compound & space group & case & functional & remark & result & experiment \\
\hline
ScSbSe3 & P21/m & +2% uniaxial strain along [100] & DD-RSH-CAM & - & calculated smallest direct gap 1.554 eV & - \\
Y2TeSeF2 & C2/m, no. 12 & +1% biaxial strain parallel to (010), zero out-of-plane strain & r2SCAN meta-GGA & doubtful & mean electronic relative permittivity 5.713; long-wavelength refractive index (mean over directions) 2.390 & - \\
FePtNi4 & P2/m, no. 10 & - & PET-OMat-S (machine-learned potential) & - & highest zone-centre vibration of the computed cell 270.3 cm⁻¹ & - \\
Rb4MgP2 & R-3m, no. 166 & - & r2SCAN meta-GGA & - & lowest optical phonon at the zone centre (negative if imaginary) 37.64 cm⁻¹ & - \\
SrAl2C2 & P-3m1, no. 164 & (0001) biaxial strain, ε = -1% & M06 & - & calculated smallest direct gap 2.950 eV & - \\
cobalt monoboride & Cmcm, no. 63 & shear strain of +2.25% between the [010] and [100] directions & r2SCAN meta-GGA & without LO-TO splitting & highest zone-center phonon 711 cm-1 & - \\
Y2OSeF2 & R-3m, no. 166 & - & DFT (PBEsol) & - & bulk modulus 116 GPa & - \\
BaScHg2Al2 & P-3m1 & - & DFT (PBEsol) & - & elastic constant C33 84.79 GPa; elastic constant C44 29.03 GPa; Poisson's ratio (Hill average) 0.241; longitudinal speed of sound in a polycrystal 3.830 km/s; transverse speed of sound in a polycrystal 2.237 km/s; elastic Debye temperature 254.6 K & - \\
Cs2PoI6 & I4/m, no. 87 & - & optB88-vdW & - & volume 46.0 Å³/atom & Cs2PoI6 (Fm-3m): volume = 45.52 Å³/atom (diffraction) \\
Mg2Zn2STe3 & Pmm2, no. 25 & uniaxially strained by +1% along [100] & r2SCAN meta-GGA & - & calculated band gap 1.66 eV & - \\
Pd4Ag & R-3m, no. 166 & - & HSE06 hybrid DFT & - & formation energy -0.03 eV/atom & - \\
Ca2AuN & R-3m, no. 166 & - & DFT (PBEsol) & without LO-TO splitting & highest zone-center phonon 408 cm-1 & - \\
ordered HfS1.5Te0.5 & P3m1, no. 156 & - & HSE06 hybrid DFT & - & calculated band gap 0.00 eV & - \\
VPt3Zn2 & P4/mmm & - & rev-vdW-DF2 & - & volume 14.4 Å³/atom & - \\
YCuSn & P6_3mc, no. 186 & using the ZrCuSn cell parameters & r2SCAN meta-GGA & - & density of states within about 0.2 eV of the Fermi level 0.156 states/eV per atom & - \\
RbTl2NbSe4 & I-42m & - & MACE-MPA-0 (machine-learned potential) & - & volume 33.1 Å³/atom & - \\